DFT results

DFT-PBEsol predicts that BaSrCaRuO6 (space group F-43m) (remark: not the ground state) has an average volume per atom of 13.9 Å³ per atom.
SOGGA gives VPt3Se6Te2 (space group P3m1) (remark: doubtful: it includes the strain energy of another functional's geometry) a formation enthalpy of -0.41 eV atom⁻¹.
DFT-r2SCAN gives AgCu2Al (space group P4/mmm) a calculated density of 7.965 g/cc, a mean nearest-neighbour distance of 2.650 angstrom, a lattice parameter a of 3.903 angstrom, a c lattice constant of 3.584 angstrom and an average Ag-site bond length (12 nearest neighbors) of 2.686 angstrom.
r²SCAN+D3(BJ) predicts that the bismuth sulfide Bi3S4 (space group R-3m) (biaxial ε∥ = -1.6%, (0001) plane) (remark: doubtful) has an elastic strain energy of 4.408 meV per atom.
DFT (LDA) gives the Na-Y-Zn-Ga compound NaYZn2Ga2 (space group P-3m1) (remark: doubtful: it includes the strain energy of another functional's geometry) a formation enthalpy of -0.34 eV atom⁻¹.
rev-vdW-DF2 gives V7Sn (space group I4/mmm) a formation enthalpy of 0.03 eV atom⁻¹.
HSE06+D3(BJ) gives 1T-NbSe2 (space group P-3m1) (-1.2% uniaxial strain along [1-100]) an average DOS within approximately ±0.2 eV of the Fermi level of 0.487 states/eV per atom and an average Fermi velocity of 5.552 10⁵ m/s.
DFT (LDA) predicts that BaZrTi2O7 (space group C2) (remark: doubtful) has a reciprocal of the direction-averaged inverse hole effective mass of 3.211 m₀.
DFT-PBEsol gives the Ti-V-Cr compound TiV3Cr8 (space group P-4m2) an average volume per atom of 12.3 Å³ per atom.
DFT-r2SCAN predicts that SrZnGe2O6 (space group R-3) has an electron effective mass of 0.38 m₀.
DFT-HSE06 gives alpha-copper(I) gallium oxide (+1.5% [11-20] uniaxial strain) a calculated Eg (direct) of 3.747 eV, an elastic strain energy of 1.449 meV per atom and a uniaxial stress σ (positive in tension) of 3.022 GPa. In experiments on unstrained CuGaO2 (Pna21), the band gap is 1.47 eV (powder, diffuse reflectance absorption edge).
DFT-r2SCAN gives Cs2CuCl3Br (space group I4mm) a calculated density of 3.894 g/cc, a mean nearest-neighbour distance of 2.737 angstrom, a lattice parameter a of 5.120 angstrom, a c lattice constant of 16.77 angstrom and an average Cu-site bond length (6 nearest neighbors) of 2.506 angstrom.